Simulation summary

r²SCAN shifted to the HSE06 gap + spin-orbit coupling gives NaTlZnCl$_4$ (space group P2$_1$/m, no. 11) a refractive index n along [010] at λ = 589 nm of 1.83, a refractive index n at 8° from [100] (λ = 589 nm) of 1.85 and a refractive index (589 nm, nearly ⊥ ab plane) of 1.91. r²SCAN shifted to the HSE06 gap + spin-orbit coupling gives K$_2$LaBiS$_4$ (space group P2/m, no. 10) a refractive index (589 nm, nearly ⊥ ab plane) of 2.54, a refractive index n at 4° from [100] (λ = 589 nm) of 2.83 and a refractive index n along [010] at λ = 589 nm of 2.90. r²SCAN+rVV10 shifted to the HSE06 gap gives CaN$_2$Cl$_2$ (space group C2/m, no. 12) a n(589 nm) at 38° from c of 1.53, a refractive index n along [010] at λ = 589 nm of 1.55 and a refractive index n at 28° from [100] (λ = 589 nm) of 1.61. r²SCAN+rVV10 shifted to the HSE06 gap gives C$_4$H$_4$IN$_3$ (space group Cmce, no. 64) a n (E ∥ a, λ = 589 nm) of 1.93, a refractive index n along [010] at λ = 589 nm of 2.02 and a refractive index n$_c$ at 589 nm of 1.91. r²SCAN+rVV10 shifted to the HSE06 gap predicts that C$_{20}$H$_8$F$_{10}$O$_4$ (space group P$\bar{1}$, no. 2) has a refractive index n at 46° from [100] (λ = 589 nm) of 1.67, a n (λ = 589 nm, E at 24° to b) of 1.81 and a n(589 nm) at 27° from c of 1.97. r²SCAN+rVV10 shifted to the HSE06 gap gives Ca2Sb2S5 (space group P21/c) a 589 nm index of refraction with vibration direction approximately normal to (100) of 2.85, a refractive index n along [010] at λ = 589 nm of 3.23 and a n(589 nm) at 6° from c of 3.30. r²SCAN shifted to the HSE06 gap + spin-orbit coupling predicts that Rb$_2$HgI$_2$F$_2$ (space group I4/mmm, no. 139) has an ordinary refractive index at 589 nm of 1.83 and a refractive index n$_c$ at 589 nm of 2.18. r²SCAN+U+rVV10 shifted to the HSE06 gap predicts that Cs$_2$NiBr$_5$ (space group I4mm, no. 107) has an ordinary refractive index at 589 nm of 1.24 and a refractive index n$_c$ at 589 nm of 1.61. r²SCAN shifted to the HSE06 gap predicts that Sr$_3$CdPdO$_6$ (space group R$\bar{3}$c, no. 167) has an ordinary refractive index at 589 nm of 2.18 and a refractive index n$_c$ at 589 nm of 2.28. r²SCAN+U shifted to the HSE06 gap gives CaNi2O4 (space group P2/c) a refractive index at 589 nm normal to the ab plane of 2.30, a n (E ∥ a, λ = 589 nm) of 2.58 and a refractive index n along [010] at λ = 589 nm of 2.65. r²SCAN shifted to the HSE06 gap predicts that Ca$_3$AlP$_3$ (space group Pnma, no. 62) has a n (E ∥ a, λ = 589 nm) of 3.11, a refractive index n along [010] at λ = 589 nm of 3.17 and a refractive index n$_c$ at 589 nm of 3.17. r²SCAN shifted to the HSE06 gap predicts that NaTaS$_6$ (space group Cc, no. 9) has a refractive index n at 18° from [100] (λ = 589 nm) of 2.62, a refractive index n along [010] at λ = 589 nm of 2.66 and a n(589 nm) at 26° from c of 2.80. r²SCAN+U+rVV10 shifted to the HSE06 gap predicts that MnGa$_2$I$_6$Cl$_2$ (space group C2/m, no. 12) has a refractive index (589 nm, nearly ⊥ ab plane) of 2.02, a refractive index n along [010] at λ = 589 nm of 2.14 and a refractive index n at 10° from [100] (λ = 589 nm) of 2.18. r²SCAN+U shifted to the HSE06 gap predicts that CaMn$_2$F$_{10}$ (space group C2, no. 5) has a refractive index n$_c$ at 589 nm of 1.54, a refractive index n along [010] at λ = 589 nm of 1.62 and an index of refraction for 589 nm light polarized perpendicular to the bc-plane of 1.65. r²SCAN+rVV10 shifted to the HSE06 gap predicts that RbAgInBr$_6$ (space group C2, no. 5) has a refractive index n at 37° from [100] (λ = 589 nm) of 2.02, a n (λ = 589 nm, E at 42° to b) of 2.14 and a n(589 nm) at 29° from c of 2.28. When ZnSe (F-43m) is measured, the refractive index is 2.44 (at 2000 nm, 298 K) and the refractive index is 2.4 (at 2500 nm). r²SCAN shifted to the HSE06 gap gives wurtzite ZnSe (space group P63mc) an ordinary refractive index at 589 nm of 2.60 and a refractive index n$_c$ at 589 nm of 2.62. r²SCAN+rVV10 shifted to the HSE06 gap predicts that Tl2MnGeTe4 (space group I-42m) has an ordinary refractive index at 589 nm of 4.10 and a refractive index n$_c$ at 589 nm of 4.23. r²SCAN shifted to the HSE06 gap predicts that EuAt$_2$·2H$_2$O (space group C2/c, no. 15) has a refractive index (589 nm, nearly ⊥ ab plane) of 1.98, a refractive index n along [010] at λ = 589 nm of 2.02 and a refractive index n at 5° from [100] (λ = 589 nm) of 2.02. r²SCAN+rVV10 shifted to the HSE06 gap gives BaC$_2$S$_2$O$_6$F$_6$ (barium triflate) (space group C2/c, no. 15) a refractive index n at 6° from [100] (λ = 589 nm) of 1.52, a refractive index n along [010] at λ = 589 nm of 1.56 and a refractive index (589 nm, nearly ⊥ ab plane) of 1.57. r²SCAN+rVV10 shifted to the HSE06 gap predicts that C$_{13}$H$_{11}$ClO$_3$ (space group P2$_1$, no. 4) has a 589 nm index of refraction with vibration direction approximately normal to (100) of 1.82, a n(589 nm) at 6° from c of 1.99 and a refractive index n along [010] at λ = 589 nm of 2.04. r²SCAN shifted to the HSE06 gap predicts that K2NbOF5 (space group I4) has an ordinary refractive index at 589 nm of 1.48 and a refractive index n$_c$ at 589 nm of 1.59. r²SCAN shifted to the HSE06 gap predicts that Rb$_4$Au$_2$O (space group I4/mmm, no. 139) has an ordinary refractive index at 589 nm of 1.99 and a refractive index n$_c$ at 589 nm of 2.48. r²SCAN shifted to the HSE06 gap + spin-orbit coupling gives monoclinic BiAl(BO3)2 (space group C2, no. 5) a refractive index n along [010] at λ = 589 nm of 1.71, a n(589 nm) at 49° from c of 1.74 and a refractive index n at 33° from [100] (λ = 589 nm) of 1.84. When Ca(OH)2 (P-3m1) is measured, the refractive index is 1.574 (at 589 nm, in the basal plane). r²SCAN shifted to the HSE06 gap predicts that Ca(OH)$_2$ (hydrated lime) (space group C2/c, no. 15) has a refractive index (589 nm, nearly ⊥ ab plane) of 1.64, a refractive index n along [010] at λ = 589 nm of 1.64 and a refractive index n at 5° from [100] (λ = 589 nm) of 1.65. r²SCAN shifted to the HSE06 gap predicts that K$_5$TcO$_4$Cl$_2$ (space group Amm2, no. 38) has a n (E ∥ a, λ = 589 nm) of 1.69, a refractive index n along [010] at λ = 589 nm of 1.68 and a refractive index n$_c$ at 589 nm of 1.74. r²SCAN+rVV10 shifted to the HSE06 gap predicts that C$_{13}$H$_{15}$Cl$_2$NO (space group P2$_1$, no. 4) has a refractive index n at 3° from [100] (λ = 589 nm) of 1.70, a refractive index n along [010] at λ = 589 nm of 1.73 and a refractive index (589 nm, nearly ⊥ ab plane) of 1.78. r²SCAN shifted to the HSE06 gap gives AcAsO$_3$ (space group P2$_1$/m, no. 11) a n(589 nm) at 10° from c of 2.03, a refractive index n along [010] at λ = 589 nm of 2.08 and a refractive index n at 26° from [100] (λ = 589 nm) of 2.09. r²SCAN+rVV10 shifted to the HSE06 gap gives RbMnCrSe$_3$ (space group P2$_1$/m, no. 11) a refractive index n at 23° from [100] (λ = 589 nm) of 2.58, a refractive index n along [010] at λ = 589 nm of 3.07 and a n(589 nm) at 46° from c of 3.24. r²SCAN+rVV10 shifted to the HSE06 gap predicts that Ba3ScAs3 (space group P21/c) has a refractive index n at 41° from [100] (λ = 589 nm) of 3.27, a refractive index n along [010] at λ = 589 nm of 3.52 and a n(589 nm) at 48° from c of 3.74. r²SCAN shifted to the HSE06 gap gives Sr2PN3 (space group Cmce) a n (E ∥ a, λ = 589 nm) of 2.15, a refractive index n along [010] at λ = 589 nm of 2.23 and a refractive index n$_c$ at 589 nm of 2.22. r²SCAN shifted to the HSE06 gap predicts that Zr(SeO$_4$)$_2$ (space group Pnma, no. 62) has a n (E ∥ a, λ = 589 nm) of 1.89, a refractive index n along [010] at λ = 589 nm of 1.87 and a refractive index n$_c$ at 589 nm of 1.88. r²SCAN shifted to the HSE06 gap predicts that Er$_2$(C$_2$O$_4$)(HPO$_3$)$_2$·4H$_2$O (space group P$\bar{1}$, no. 2) has a n (λ = 589 nm, E at 46° to b) of 1.56, a n (λ = 589 nm, E at 44° to b) of 1.62 and a n(589 nm) at 34° from c of 1.67.